compound; symmetry; case; theory; remark; result; measured
Ru4Cu; I4/m; -; MACE-MPA-0 (machine-learned potential); -; compression modulus 270 GPa; -
Fe9Co2Ni intermetallic; #123; -; DFT (PBEsol); -; compression modulus 210 GPa; -
lanthanum aluminum lutetium oxide (La2AlLuO6); #6; uniaxial [001] strain of -1%; HSE06@PBE; -; calculated band gap Eg 5.00 eV; -
CsHgNO3Cl2; #194; (10-10) biaxial strain, ε∥ = +1%, ε⊥ = 0; DFT (r2SCAN); -; calculated smallest direct gap 3.393 eV; unstrained CsHgNO3Cl2 (P63/mmc): band gap 3.1 eV
Cd3SnSi2O8; C2/m; on the lattice of Mg3SnSi2O8; SCAN; -; calculated band gap Eg 1.96 eV; -
strontium lutetium hafnium oxide (SrLu2HfO6); #148; -; MACE-MPA-0+D3(BJ) (machine-learned potential); without LO-TO splitting; highest phonon wavenumber at q = 0 (without LO–TO splitting) 680 cm^-1; -
L21 MnPd2In; -; +2% (001) biaxial strain; DFT (PBEsol); -; atomic volume 15.8 Å3/atom; -
MgPt2 intermetallic; #62; -; hybrid DFT (HSE06); without LO-TO splitting; highest phonon wavenumber at q = 0 (without LO–TO splitting) 303 cm^-1; -
lithium gold hydride (LiAuH2); #166; -; hybrid DFT (HSE06); -; calculated band gap Eg 1.02 eV; -
Hg3Zn3Se4Te2; #8; -; hybrid DFT (HSE06); -; calculated smallest direct gap 0.786 eV; -
niobium copper telluride (NbCuTe2); #11; -; DFT (PBEsol); -; density of states within about 0.2 eV of the Fermi energy 0.335 states/eV per atom; -
ScICl; #1; +0.75% (001) biaxial strain; rev-vdW-DF2; doubtful: the average over energy may be far from the value at the Fermi level itself, and can even change the other way; density of states within about 0.4 eV of the Fermi energy 0.718 states/eV per atom; -
In2S3; R-3m; -; revM11; -; "calculated smallest direct gap 6.650 eV; median of the optical transition energies 11.15 eV"; In2S3 (β, tetragonal, spinel type, I41/amd): smallest direct gap 2.03 eV
vanadium chromium manganese germanide (VCrMnGe); #216; uniaxial [110] strain of -3.6%; DFT (r2SCAN); doubtful; atomic volume 12.2 Å3/atom; -
C18H4Cl4As4S4; #2; uniaxial [001] strain of -1.5%; r2SCAN+D3(BJ); -; "cell parameter a 7.156 Å; b-axis lattice constant 8.740 Å; cell length c 9.751 Å; ρ 2.429 g cm⁻³; mean nearest-neighbour distance 1.454 Å; smallest first-neighbour distance of carbon 1.082 Å"; -
Cr3BP; #63; -; DFT (r2SCAN); doubtful: it includes the strain energy of another functional's geometry; formation enthalpy -0.03 eV per atom; -
MgYIr4 intermetallic; #216; -; PBEsol+SOC; -; calculated band gap Eg 0.00 eV; -
strontium ruthenium lead oxide (Sr2RuPbO6); #123; -; hybrid DFT (HSE06); -; calculated band gap Eg 0.00 eV; -
Rh8Cu intermetallic; #139; -; GFN1-xTB (tight binding); -; "stiffness matrix element C44 54.28 GPa; νH 0.361; longitudinal wave velocity of the polycrystalline aggregate 4.654 km/s; S-wave velocity of the polycrystalline material 2.173 km/s; θD from the mean sound velocity 300.7 K"; -
Pb4SiGe3; #160; -; hybrid DFT (HSE06); doubtful: it includes the strain energy of another functional's geometry; formation enthalpy 0.35 eV per atom; -
Li2SnGeS4; Cm; -1.5% biaxial strain in the (100) plane; DFT (r2SCAN); -; calculated smallest direct gap 2.475 eV; -
CdB2O4; I4/m; -3.6% uniaxial strain along [001]; DFT (LDA); -; electron effective mass 0.59 m0; -
Sc2S3 (scandium(III) sulfide); #70; -; HLE17; -; orientationally averaged effective hole mass (harmonic average) 0.572 m0; -
PtF4 (platinum tetrafluoride); #109; +1.5% strain along [110], no Poisson relaxation; DFT (r2SCAN); -; calculated smallest direct gap 1.776 eV; -